AuOCl (R-3), H substituting for O, 1 in 12 by r2SCAN+D3(BJ) => net spin moment of the cell 1 μB, largest spin moment on one atom 0.220 μB
Li2MgMnF6 (R3), Pb substituting for Li (site 1 of 2), 1 in 8 by r2SCAN+rVV10 => net spin moment of the cell 19 μB, largest spin moment on one atom 4.396 μB
AgCd2AlS4 (I-42m), Hg substituting for Al, 1 in 4 by AM05 (remark: doubtful) => net spin moment of the cell 0.192 μB, largest spin moment on one atom 0.019 μB
Hf8Si (I4/mmm) by r2SCAN+SOC (remark: doubtful: it includes the strain energy of another functional's geometry) => formation energy -0.1 eV/atom
InPd2(001) surface (Pnma), 8.2 Å thick film by DFT-PBEsol => density of states within about 0.2 eV of the Fermi level 0.394 states/eV per atom
Ag2AlCuTe4 (C2) by SOGGA => density of states within about 0.4 eV of the Fermi level 0.559 states/eV per atom
CoCu (P3m1), Fe dopant on a Co site (Fe(Co)) (site 4 of 4), 6.25% Fe-doped by DFT-PBEsol => lattice constant a 2.481 Å, lattice constant c 16.31 Å, mean distance from the doped site to its 12 nearest neighbours 2.470 Å, change in volume per atom 0.118 %
cubic BaFeO3 by DFT-r2SCAN => lattice constant a 3.939 Å [experiment: a = 3.97 Å (cubic perovskite, powder)]
CoNi4 (I4/m) by MEAM (force field) => lowest optical phonon at the zone centre (negative if imaginary) 212.0 cm⁻¹
Ba3PtSr2, (100)-cut slab, film thickness ~9 Å, plane indexed on the ordered lattice, Ca replacing the outermost Ba atoms by DFT-HSE06 => work function 2.8 eV
Al11Co (P-3m1), neutral Al vacancy (V(Al)) (site 4 of 6), 48-site supercell, μ_Co at the Co-rich limit by PET-OMat-S (machine-learned potential) => formation energy 0.4 eV
potassium cyanide(001) surface (Pmmn), 21.1 Å thick film by DFT-PBEsol => surface energy 0.3 J/m2
Co3GeHf2(10-10) surface (P63/mmc), 12.9 Å thick film by optPBE-vdW => density of states within about 0.2 eV of the Fermi level 0.924 states/eV per atom
Pt2SSe7Sn2 (Cm), two-dimensional structure, 1-layer slab by r2SCAN+rVV10 => electron effective mass 0.46 m_e
fergusonite yttrium niobate, Ru dopant on an Y site (Ru(Y)), substitution level 1/4 by TM => net spin moment of the cell 5 μB, largest spin moment on one atom 3.730 μB
Cr4InGeC2 (P-6m2), neutral In interstitial, 32-atom cell by rMS-RPBEl (remark: doubtful) => density of states within about 0.4 eV of the Fermi level 0.625 states/eV per atom, spin polarisation near the Fermi level 16.50 %, net spin moment of the cell 14.2 μB, largest spin moment on one atom 2.001 μB
Al3C3Gd (P63/mmc) by MVS => density of states within about 0.4 eV of the Fermi level 0.028 states/eV per atom, spin polarisation near the Fermi level 74.02 %, largest spin moment on one atom 6.772 μB
BaGe7P12 (R-3) by DFT-HSE06 => calculated band gap 1.6 eV [experiment: band gap = 1.6 eV (powder, diffuse reflectance)]
Ge3Sn (Pmm2) by DFT-PBEsol => formation energy 0.1 eV/atom
SrAgBiSe3 (P21/m) by DFT-HSE06 => formation energy -0.9 eV/atom
OSc6Y2 (Fm-3m), Ti dopant on an Y site (Ti(Y)), substitution level 1/8 by DFT (LDA) => density of states within about 0.4 eV of the Fermi level 1.482 states/eV per atom
Pb2S3Sn(100) surface (Imm2), 8.3 Å thick film by DFT-PBEsol => surface energy 0.3 J/m2
Ag5Au (P4/mmm) by HISS => calculated band gap 0.0 eV
Mg5MnS6 (C2/m) by HISS => calculated widest gap near the Fermi level 3.683 eV, calculated gap between filled and empty levels 3.683 eV, largest spin moment on one atom 4.620 μB